Calculated properties

## ordered ZnSe₀.₄Te₀.₆ (space group I4̄m2)
DFT (PBE) results
volume: 27 Å³ per atom

## ordered AlAs₀.₅Sb₀.₅ (space group R3m), lattice fixed to that of Ga₂AsSb
DFT (PBEsol) results
mean distance to the nearest neighbour: 2.506 Å
mean distance from the Al site to its 4 nearest neighbours: 2.556 Å

## Mo₂WN₃ (space group P6̄m2)
PET-MAD-S 1.6 (machine-learned potential) results
volume: 10 Å³ per atom

## B2 PtTi (space group Pm3̄m)
PW91 results
remark: doubtful
mean Fermi velocity: 3.806 10⁵ m/s

## C11b tungsten silicide, (001) biaxial strain, ε = -3.6%
WC results
calculated band gap: 0.0 eV
measured: WSi2 (hexagonal, P6222): band gap = 0.4 eV (film, thermal gap from intrinsic region above 800 K, metastable phase, sheet resistivity vs temperature)

## ordered Cd₀.₅Zn₀.₅SnO₂ (space group Imm2), pressure: 3 GPa
HSE06@PBE results
calculated band gap: 1.1 eV

## ordered SrAgAs₀.₅Sb₀.₅ (space group P6̄m2)
DFT (PBEsol) results
volume: 26 Å³ per atom

## AlF3 (space group Pm-3m), started as Pm-3m
PW91 results
volume: 12 Å³ per atom
measured: AlF3 (R-3c): volume = 10.92 Å³/atom (diffraction)

## hcp Cu (space group P63/mmc), at 3 GPa
PET-OMAD-S (machine-learned potential) results
volume: 11 Å³ per atom
measured: Cu (Fm-3m) at ambient pressure: volume = 11.81 Å³/atom (diffraction)

## ordered In₀.₅Ga₀.₅S₀.₁₂₅Se₀.₈₇₅ (space group P3m1), (0001) biaxial strain, ε = -1.5%
PBEsol+D3 results
mean electron effective mass: 0.13 electron masses

## Co₇PtSi₄ (space group Pmm2)
DFT (PBEsol) results
density of states within about 0.4 eV of the Fermi level: 0.959 states/eV per atom
spin polarisation near the Fermi level: -7.54 %
largest spin moment on one atom: 0.269 μB

## AlGa₂As₂Sb (space group I4̄m2)
PET-MAD-S 1.6 (machine-learned potential) results
shear modulus (Hill average): 37.60 GPa
Young's modulus (Hill average): 93.81 GPa
elastic constant C11: 118.5 GPa
elastic constant C12: 23.27 GPa
elastic constant C13: 44.72 GPa
elastic constant C33: 94.88 GPa

## manganese(II) molybdate (MnMoO₄) (space group Cmmm), (010) biaxial strain, ε = -0.5%
PET-OMat-S (machine-learned potential) results
volume: 11 Å³ per atom
measured: unstrained MnMoO4 (C2/m): volume = 14.23 Å³/atom (diffraction)

## HfSiCSn (space group P3m1), lattice fixed to that of GeSiCSn
r²SCAN+rVV10+SOC results
density of states within about 0.4 eV of the Fermi level: 0.453 states/eV per atom

## ordered PtGe₀.₂₅Si₀.₇₅ (space group Pm), uniaxial [100] strain of +1.2%
DFT (PBEsol) results
lattice constant a: 5.697 Å
lattice constant b: 3.599 Å
lattice constant c: 5.962 Å
density: 12.73 g/cm³
mean distance to the nearest neighbour: 2.435 Å
shortest distance from Ge to its first shell of neighbours: 2.507 Å

## Cd₄ZrCaSb₄ (space group P2/m)
DFT (PBEsol) results
volume: 26 Å³ per atom

## SnMg₃Ge₂Si₂N₈ (space group P1)
DFT (PBEsol) results
calculated band gap: 1.8 eV

## ordered PtGe₀.₁₂₅Si₀.₈₇₅ (space group Pm)
LAK results
density of states within about 0.4 eV of the Fermi level: 0.231 states/eV per atom

## Ti2GeSi3 (space group P2/c), +2% biaxial strain in the (001) plane, other dimensions held
DFT (PBEsol) results
mean distance to the nearest neighbour: 2.559 Å
shortest distance from Ti to its first shell of neighbours: 2.565 Å
longest distance from Ti to its first shell of neighbours: 3.290 Å

## Cd6SeTe5 (space group Cm), on the lattice of Hg6SeTe5
HSEsol results
calculated smallest direct gap: 1.294 eV

## Mg5Cd2O7 (space group I4/mmm)
SevenNet-0 (machine-learned potential) results
shear modulus (Hill average): 63.75 GPa
Young's modulus (Hill average): 168.1 GPa
elastic constant C11: 259.6 GPa
elastic constant C12: 104.9 GPa
elastic constant C13: 113.5 GPa
elastic constant C33: 210.3 GPa

## LiBiO2 (space group P-6m2)
SevenNet-0+D3(BJ) (machine-learned potential) results
formation energy: -1.5 eV per atom

## AlCuPt (space group Imma)
PET-OMat-S (machine-learned potential) results
volume: 15 Å³ per atom

## ordered Hf₀.₈Ti₀.₂C (space group Immm)
DFT (PBEsol) results
formation energy: -0.9 eV per atom